Calculated properties

Ruddlesden-Popper Ba2ZrO4 (I4/mmm), at 3 GPa | SOGGA | V/N: 16.1 Å³ per atom; vs experiment: Ba2ZrO4 (I4/mmm) at ambient pressure: volume 17.16 Å³/atom (diffraction)
orthorhombic Cs₃Au₂Br (Immm) | MACE-MPA-0+D3(BJ) (machine-learned potential) | shear modulus (VRH average): 4.49 GPa | VRH-averaged elastic modulus E: 11.89 GPa | VRH Poisson's ratio: 0.323 | longitudinal wave velocity of the polycrystalline aggregate: 1.804 km s⁻¹ | vt (polycrystal): 0.922 km s⁻¹ | Debye characteristic temperature from elastic data: 86.02 K
tetragonal Pd₄PtAg₄ (I4/mmm), [001] axis strained uniaxially by -1% | DFT-PBEsol | V/N: 15.4 Å³ per atom
IrNiSn4 (P4/mmm) | DFT (LDA) | ΔEf: -0.18 eV/atom